r2SCAN run on Ti2MoCo (space group P4/mmm) finished: mean atomic volume = 14.5 Å^3/atom
r2SCAN run on CuLiO9P3 (space group P-1, No. 2) finished: mean atomic volume = 12.1 Å^3/atom [experiment: volume = 11.98 Å³/atom (diffraction)]